First-principles data

L10 PtHg / OFR2 / a-axis length: 2.983 Å / cell parameter along the c axis: 3.888 Å [expt.: a = 2.971, c = 3.825 Å (diffraction)]
rock-salt AgCl / r²SCAN0 / calculated minimum direct energy gap: 5.60 eV [expt.: smallest direct gap = 5.1 eV (roughly, at an unstated temperature, from the absorption edge)]
zinc-blende CdTe (F-43m) / revPBE / ω_max(Γ) with LO-TO splitting: 149 cm⁻¹ / LO phonon frequency at Γ: 149 cm⁻¹ [expt.: zone-centre LO phonon = 21.1 meV (bulk, approximate)]
B2 CsCl / r²SCAN+rVV10 / TO phonon frequency at Γ: 107 cm⁻¹ [expt.: zone-centre TO phonon = 99 cm⁻¹ (infrared reflectivity oscillator fit)]